First-principles data

r2SCAN predicts that EuGe2-type calcium disilicide has a bulk modulus of 65 GPa.
r2SCAN gives La3BiO6 (space group Cmcm) a bulk modulus of 74 GPa.
r2SCAN predicts that ZnV<sub>3</sub> (space group Pm-3n) has a bulk modulus of 133 GPa.
r2SCAN predicts that CoCaC (space group P4<sub>2</sub>/mmc) has a bulk modulus of 88 GPa.
In experiments on Y2O3 (Ia-3), the bulk modulus is 146 GPa (powder, equation of state). r2SCAN predicts that Y2O3 (space group R-3c) has a bulk modulus of 148 GPa.
r2SCAN gives La2Pt2O7 (space group Fd-3m) a bulk modulus of 187 GPa.
As measured, BN (F-43m) has a bulk modulus of 381 GPa (zincblende, single crystal, Brillouin scattering). r2SCAN predicts that zinc-blende boron nitride has a bulk modulus of 392 GPa.
r2SCAN gives Ag<sub>3</sub>Pd<sub>6</sub>Sb (space group P2<sub>1</sub>/m) a bulk modulus of 138 GPa.